Calculated properties

Compound & Space group & Method & Mean atomic volume [Å^3/atom] & measured \\
\hline
Zn$_3$AlGa$_4$ & Imm2, No. 44 & DFT-PBE & 18 & - \\
Ru3Pt & Imm2 & DFT-PBEsol & 14 & - \\
KCaCO3F & P-6m2 & PBE+D3(BJ) & 14 & volume 14.32 Å³/atom (293 K, diffraction) \\
ordered InGa$_{0.5}$Al$_{0.5}$S$_3$ & Cm, No. 8 & PET-MAD-S 1.6 (machine-learned potential) & 22 & - \\
ordered MgTe$_{0.75}$S$_{0.25}$ & Pm$\bar{3}$m, No. 221 & PET-OMAD-S (machine-learned potential) & 24 & - \\
BiSbS$_2$Br$_2$ & Pmn2$_1$, No. 31 & PBE+D3(BJ) & 26 & - \\
ordered Si$_{0.5}$Ge$_{0.5}$ & Pm, No. 6 & GFN1-xTB (tight binding) & 23 & - \\
titanium dioxide(B) & C2/m, No. 12 & SevenNet-0+D3(BJ) (machine-learned potential) & 12 & TiO2 (P42/mnm): volume 10.41 Å³/atom (diffraction) \\
L10 ZnNi & - & DFT (LDA) & 11 & volume 12.19 Å³/atom (diffraction) \\
PdNiPt$_2$Fe$_4$B$_4$ & Amm2, No. 38 & PET-OMat-S (machine-learned potential) & 10 & - \\
thortveitite-type indium disilicate & - & DFT (LDA) & 12 & volume 11.89 Å³/atom (300 K, diffraction) \\
BiY$_2$Sb & P4/mmm, No. 123 & MACE-MPA-0 (machine-learned potential) & 31 & - \\
ordered TlGaS$_{0.5}$Te$_{1.5}$ & Cmcm, No. 63 & DFT-PBE & 31 & - \\
Sc$_2$AsPO$_8$ & I$\bar{4}$m2, No. 119 & DFT-r2SCAN & 11 & - \\
Cd4SeTe3 & Pm & DFT-PBEsol & 33 & - \\
Ga$_6$In$_6$AsP$_2$Sb$_9$ & P1, No. 1 & DFT-r2SCAN & 30 & - \\
NbTiSr$_2$O$_6$ & I4/m, No. 87 & SevenNet-l3i5 (machine-learned potential) & 13 & - \\
TiSe & Pnma & DFT-PBEsol & 17 & volume 17.56 Å³/atom (diffraction) \\
ordered Mg$_{0.5}$Zn$_{0.5}$O & P3m1, No. 156 & DFT-PBEsol & 12 & - \\
ordered Zr$_{0.25}$Ti$_{0.75}$N & R$\bar{3}$m, No. 166 & DFT-PBE & 10 & - \\
Lu2AgLiS4 & Pm & PET-OMAD-S (machine-learned potential) & 21 & - \\
orthorhombic tridymite (SiO2) & C2221 & DFT (LDA) & 13 & volume 15.08 Å³/atom (diffraction) \\
rock-salt indium nitride & - & DFT-PBEsol & 13 & InN (P63mc): volume 15.39 Å³/atom (diffraction) \\
Ni$_2$CoFe$_2$ & I4mm, No. 107 & DFT-PBEsol & 11 & - \\